When Sn4Ga3Hg2Cu3Te16 (#81) is calculated with HSE06 hybrid DFT, the calculated band gap is 1.05 eV.
We ran HSE06 hybrid DFT on Cs2AgIn3Te6 (C2/c) and found that its calculated band gap is 1.93 eV.
We ran HSE06 hybrid DFT on PbGeTeSe (R3m) and found that its calculated band gap is 0.98 eV.
When TaOBr2 (C2/m) is calculated with vdW-DF-cx, the calculated band gap is 0.94 eV.
We ran TASK on indium(II) sulfide (#140) and found that its calculated band gap is 1.00 eV. Measurements on InS (β, orthorhombic, Pnnm) find a band gap of 2.07 eV (indirect).
When Al2BeSiO6 (#137) is calculated with HSE06 hybrid DFT, the calculated band gap is 7.83 eV.
When Sc3SiO (Pm-3m) is calculated with r2SCAN meta-GGA, the calculated band gap is 0.00 eV.
We ran HSE06 hybrid DFT on In2(PO4)F (Pna21) and found that its calculated band gap is 3.59 eV.
We ran HSE06 hybrid DFT on YDyO2S (#156) (remark: 4f levels left out) and found that its calculated band gap is 4.12 eV.
We ran r2SCAN+rVV10 on As2Te2S (#166) and found that its calculated band gap is 0.76 eV.
We ran r2SCAN meta-GGA on ScTiRuRh (F-43m) and found that its calculated band gap is 0.00 eV.
We ran HSE06 hybrid DFT on AcSiBO5 (#7) (ISPIN = 1) and found that its calculated band gap is 6.65 eV.
We ran r2SCAN meta-GGA on AuAg4Ca (#216) and found that its calculated band gap is 0.00 eV.
When Zr5Pb10Ba6O16Se4S6 (#139) is calculated with r2SCAN meta-GGA, the calculated band gap is 0.76 eV.
When NiPt2Se3 (P42/mbc) is calculated with HSE06 hybrid DFT, the calculated band gap is 1.14 eV.
When MnZrB2O6 (#148) is calculated with r2SCAN+U, the calculated band gap is 3.69 eV.
When ordered PbZr0.5Ti0.5O3 (#160) is calculated with r2SCANh, the calculated band gap is 3.75 eV.
We ran HSE06 hybrid DFT on tungstia (#184) and found that its calculated band gap is 3.12 eV. In experiments on WO3 (P21/c), the band gap is 2.75 eV.
We ran r2SCAN meta-GGA on AgLuCaTe3 (#160) and found that its calculated band gap is 1.17 eV.
When ordered Ge0.5Si0.5As (#160) is calculated with r2SCAN+rVV10, the calculated band gap is 0.22 eV.
When CdBeAs4 (#22) is calculated with HSE06 hybrid DFT, the calculated band gap is 1.49 eV.
We ran HSE06 hybrid DFT on Mo3Al4Mn2BeMgO16 (#156) and found that its calculated band gap is 1.77 eV.
We ran HSE06 hybrid DFT on ordered CsSn0.5Ge0.5Te2 (#5) and found that its calculated band gap is 0.62 eV.
When In4ZnON4 (#160) is calculated with HSE06 hybrid DFT, the calculated band gap is 0.49 eV.
When oxygen difluoride (#41) is calculated with HSEsol, the calculated band gap is 6.43 eV.
When zinc fluorogermanate (#225) is calculated with HSE06 hybrid DFT, the calculated band gap is 6.90 eV.
We ran r2SCANh on Be2SiP2Se (#119) and found that its calculated band gap is 2.00 eV.
We ran HSE06 hybrid DFT on CuGaTeSe (Cc) and found that its calculated band gap is 1.36 eV. Experimentally, CuGaTeSe (I-42d) has a band gap of 1.5 eV (film, optical transmittance and reflectance).
We ran r2SCAN meta-GGA on Pd2Rh2Ba5Ge4H5F (#119) and found that its calculated band gap is 0.00 eV.
We ran r2SCAN meta-GGA on NiAs-type ScTe (P63/mmc) and found that its calculated band gap is 0.00 eV.
We ran r2SCAN meta-GGA on GaNi9Co6 (#187) and found that its calculated band gap is 0.00 eV.
We ran HSE06 hybrid DFT on LiBAs (P-3m1) and found that its calculated band gap is 0.78 eV.